First-principles data

La2SnPbO2 in P4mm; PBEsol; calculated bandgap 0.0 eV
Li2LaGaO4 in I-42m, on the lattice of Li2LaAlO4; HSE06; calculated bandgap 6.2 eV
BeZnSe2 in Cm; PBEsol; calculated bandgap 2.4 eV
indium sulphide (In2S3) in Imm2, +2% uniaxial strain along [100]; HSE06; calculated bandgap 1.9 eV [expt.: unstrained In2S3 (I41/amd): band gap 1.96 eV]
ZrNH in F-43m; revPBE0; calculated bandgap 3.4 eV
Ba3In2O6 in I4/mmm; optB88-vdW; calculated bandgap 0.9 eV [expt.: band gap 2.8 eV (tetragonal, powder)]
ordered CdS0.4Se0.6 in R3m, +0.5% biaxial strain in the (0001) plane; HSE06; calculated bandgap 1.5 eV
B2 NiMn in Pm-3m, +3% uniaxial strain along [001]; HSE06; calculated bandgap 0.0 eV [expt.: unstrained NiMn (L1_0, P4/mmm): band gap 0 eV (a metal, no gap)]
Ru4NiAl5 in P4/mmm; HSE06; calculated bandgap 0.0 eV
RuCu7 in Fm-3m; HSE06; calculated bandgap 0.0 eV
TiFeNiSi2 in I-4m2; r2SCAN+rVV10; calculated bandgap 0.0 eV
NaScS2 in R-3m; evGW0@r2SCAN; calculated bandgap 3.8 eV
Au3Si in Pmmm; HSE06; calculated bandgap 0.0 eV
ordered In0.75Ga0.25P in Pmm2; HISS+SOC; calculated bandgap 1.9 eV [expt.: In0.75Ga0.25P (P63mc): band gap 1.6 eV (nanostructure, 10 K, photoluminescence assigned to band-to-band emission)]
ordered Sn0.125Si0.875 in Cm, +0.8% biaxial strain in the (001) plane; HSE06; calculated bandgap 0.8 eV
ordered Si0.5Sn0.5 in P6_3mc; PBEsol+SOC (remark: doubtful: the gap is so narrow that the bands may be crossed or inverted); calculated bandgap 0.0 eV
ordered Ge0.2Si0.8C in P3m1; GFN1-xTB (tight binding); calculated bandgap 2.2 eV
CdSO4 in Cmcm; HSE06; calculated bandgap 5.0 eV
BaFeRhP2 in I-4m2; r2SCAN; calculated bandgap 0.0 eV
CaMgZn2Al in I-4m2, +1.5% biaxial strain in the (001) plane, other dimensions held; SOGGA; calculated bandgap 0.0 eV
2H-CuAlO2 in P63/mmc, -4.5% uniaxial strain along [1-100]; DD-RSH-CAM; calculated bandgap 4.2 eV
Bi7Sb in R3m; PBEsol; calculated bandgap 0.0 eV
Ga4TeSeS2 in Cm, -1% biaxial strain in the (100) plane; MS1; calculated bandgap 1.5 eV
KPtF6 in R-3; OFR2; calculated bandgap 0.0 eV
SiAsS in P-1, +2.4% uniaxial strain along [100], other dimensions held; GLLB-SC; calculated bandgap 2.1 eV
InAl2B2N5 in Imm2, -3% uniaxial strain along [001]; DSH; calculated bandgap 4.3 eV
Hf4AlC2As in P-6m2, on the lattice of Hf4SnC2As; LDA; calculated bandgap 0.0 eV
Y2S3 in P-3m1; r2SCAN+D3(BJ); calculated bandgap 2.4 eV [expt.: Y2S3 (monoclinic, P21/m): band gap 2.58 eV]
InAuI2 in C2/m, -0.5% uniaxial strain along [100]; B1WC; calculated bandgap 1.1 eV
PtNiGeSi in Pmn2_1; PBEsol; calculated bandgap 0.0 eV
BeCdO2 in I-42d, at 4.5 GPa; PBEsol; calculated bandgap 1.5 eV
AsNbO4 in I4_1/a; r2SCAN+rVV10; calculated bandgap 1.9 eV